At the DFT (PBE) level, 2H-SiC (+1.5% (0001) biaxial strain, out-of-plane dimension fixed) shows a computed bandgap of 2.45 eV. Measurements on unstrained SiC (2H, P63mc) find a band gap of 3.3 eV (298 K, indirect, approximate). According to HSEsol, ZrGeTe in P4/nmm has a computed bandgap of 0.00 eV. Experimentally, it has a band gap of 0 eV (tetragonal ZrSiS-type (PbFCl-type), metallic, no gap).